{"formula": "LiAlPI", "sg": "P6₃mc", "case": "-1% biaxial strain in the (0001) plane", "xc": "PBEsol", "strain along the (0001) plane normal [%]": 0.364}
{"formula": "Ta₂Si₃C₅", "sg": "R3m", "xc": "MACE-MPA-0 (machine-learned potential)", "formation energy from the elements [eV atom⁻¹]": 0.19}
{"formula": "TiNb3C2N2", "sg": "P3m1", "case": "+0.5% biaxial strain in the (0001) plane", "xc": "r2SCAN", "calculated Eg [eV]": 0.00}
{"formula": "KAgWCl₆", "sg": "F4̄3m", "xc": "WC", "average volume per atom [Å³/atom]": 23.4}
{"formula": "gallium selenide (GaSe)", "case": "2D sheet", "xc": "PBE0@PBE", "EA [eV]": 3.13}
{"formula": "Ge2SeTe", "sg": "R-3m", "xc": "PBE", "average volume per atom [Å³/atom]": 24.9}
{"formula": "barium manganese arsenide (BaMn₂As₂)", "sg": "I4/mmm", "case": "+1% biaxial strain in the (001) plane", "xc": "CHGNet 0.3.0 (machine-learned potential)", "average volume per atom [Å³/atom]": 21.7}
{"formula": "Au₄PbGeP₄", "sg": "Amm2", "xc": "vdW-DF2", "average volume per atom [Å³/atom]": 23.4}
{"formula": "Sb₂SeTe₂", "case": "2D sheet, -1.5% uniaxial strain along a shortest lattice vector", "xc": "WC", "remark": "doubtful", "EA [eV]": 4.00}
{"formula": "Mn₃FeGe₄", "sg": "R3", "case": "at 4 GPa", "xc": "r2SCAN", "total magnetic moment per atom [Bohr magnetons per atom]": 1.11}
{"formula": "Ge4S5Te3", "sg": "Cm", "case": "on the lattice of Sn4S5Te3", "xc": "PBEsol", "DOS near EF (about ±0.4 eV) [states/eV per atom]": 0.323}
{"formula": "orthorhombic SiS2", "sg": "Ibam", "case": "-2.25% uniaxial strain along [010], other dimensions held", "xc": "PBE+D3(BJ)", "hole conductivity effective mass (directional harmonic mean) [m_e]": 1.429, "strain energy per atom [meV atom⁻¹]": 0.789, "uniaxial stress σ (positive in tension) [GPa]": -0.365}
{"formula": "BeGeP2", "sg": "I-42d", "case": "-3% uniaxial strain along [001]", "xc": "RPBE", "average volume per atom [Å³/atom]": 17.9}
{"formula": "Ni₄AuCuSn₂", "sg": "R3̄m", "case": "+4.5% biaxial strain in the (0001) plane", "xc": "LDA", "DOS near EF (about ±0.2 eV) [states/eV per atom]": 0.557}
{"formula": "GaSbP2", "sg": "P-4m2", "xc": "PBEsol+D3(BJ)", "average volume per atom [Å³/atom]": 23.6}
{"formula": "CaMgTi₂P₄", "sg": "P4/mmm", "xc": "PBEsol", "DOS near EF (about ±0.2 eV) [states/eV per atom]": 0.333}
{"formula": "atokite (Pd₃Sn)", "xc": "r2SCAN", "average volume per atom [Å³/atom]": 16.1, "experimental value": "volume = 15.71 Å³/atom (diffraction)"}
{"formula": "Si₃C", "sg": "P3m1", "case": "+2.4% biaxial strain in the (0001) plane", "xc": "PBEsol", "DOS near EF (about ±0.4 eV) [states/eV per atom]": 0.181, "strain energy per atom [meV atom⁻¹]": 9.216, "mean biaxial stress (tension positive) [GPa]": 4.793}
{"formula": "trigonal Te", "sg": "P3221", "xc": "PBEsol+D3(BJ)", "remark": "without LO-TO splitting", "highest phonon wavenumber at q = 0 (without LO–TO splitting) [cm^-1]": 128, "experimental value": "highest zone-centre phonon = 141.1 cm⁻¹ (hexagonal (trigonal) tellurium, Raman)"}
{"formula": "Hg₄S₂SeTe", "sg": "P1", "case": "P1 order with 50% unlike pairs", "xc": "PET-OMat-S (machine-learned potential)", "energy relative to the Cm ordering with 46% unlike pairs [meV atom⁻¹]": -4.352}
{"formula": "Co₂FeCd", "sg": "Fm3̄m", "case": "on the lattice of Co2FeAl", "xc": "LDA (VWN)", "total magnetic moment per atom [Bohr magnetons per atom]": 1.20}
{"formula": "FeCr₃S₈", "sg": "R3̄", "xc": "MACE-MPA-0 (machine-learned potential)", "bulk elastic modulus [GPa]": 90}
{"formula": "La3RuAl2O9", "sg": "P4/mmm", "xc": "vdW-DF", "calculated Eg [eV]": 0.00}
{"formula": "AuYTe₂", "sg": "R3m", "xc": "PET-OMat-S (machine-learned potential)", "formation energy from the elements [eV atom⁻¹]": -0.76}